Computed values

RbNaMoF<sub>6</sub> (rubidium sodium molybdenum fluoride) [P312] by DFT-r2SCAN -> volume 18.6 Å³/atom
Zr<sub>3</sub>Ni<sub>4</sub>Ge<sub>4</sub> (zirconium nickel germanide) [Immm], -2.4% biaxial strain in the (001) plane by SevenNet-l3i5 (machine-learned potential) -> volume 14.8 Å³/atom
Zr2Nb4FeAs2 [Amm2] by SevenNet-0 (machine-learned potential) -> volume 17.7 Å³/atom
CrRh<sub>2</sub>Te<sub>4</sub> (chromium rhodium telluride) [C2/m], -2% biaxial strain in the (100) plane by SevenNet-0 (machine-learned potential) -> volume 23.2 Å³/atom
Ti-Ni-Au compound TiNi<sub>4</sub>Au [F-43m], at 7.5 GPa by DFT-PBEsol -> volume 11.7 Å³/atom
ScTe [P63/mmc], +2% biaxial strain in the (0001) plane by GAM -> volume 26.5 Å³/atom [lab value: unstrained ScTe (P63/mmc): volume 24.71 Å³/atom (293 K, diffraction)]
ordered Mg<sub>0.6</sub>Hg<sub>0.4</sub>Se<sub>0.2</sub>Te<sub>0.8</sub> [R3m], +1% biaxial strain in the (0001) plane by DFT-r2SCAN -> volume 33.3 Å³/atom
Pd2PtAuZn [Cmcm] by DFT-PBEsol -> volume 14.7 Å³/atom